1. Ir3CdN (Pm-3m): PET-OMat-S (machine-learned potential) (remark: without LO-TO splitting) highest zone-center phonon frequency 212 cm-1
2. Y4Ga3BN8 (Pm): PBE (remark: doubtful) hole mass (harmonic mean over directions) 1.986 m_e
3. FeCoPtNi (Pmmm), +1% axial strain in the [010] direction: PBEsol volume 11.9 Å³/atom
4. hexagonal tungsten carbide: PBEsol volume 10.3 Å³/atom; vs lab value: volume 10.32 Å³/atom (diffraction)
5. TiNbO4 (Pca2_1), (100)-plane biaxial strain: -3.6%: PBE volume 11.4 Å³/atom
6. GeSi2N4 (P21/m), +2% biaxial strain in the (001) plane, other dimensions held: PBE mean distance to the nearest neighbour 1.776 Å, shortest distance from Ge to its first shell of neighbours 1.853 Å, longest distance from Ge to its first shell of neighbours 1.891 Å
7. SbAlO3 (P4mm), at 1 gigapascals: rev-vdW-DF2 lattice constant a 3.587 Å, lattice constant c 4.443 Å, density 5.715 g/cm³, mean distance to the nearest neighbour 1.909 Å, shortest distance from O to its first shell of neighbours 1.766 Å, longest distance from O to its first shell of neighbours 1.881 Å
8. Ta2Zr3CN4 (Amm2): PBEsol volume 11.6 Å³/atom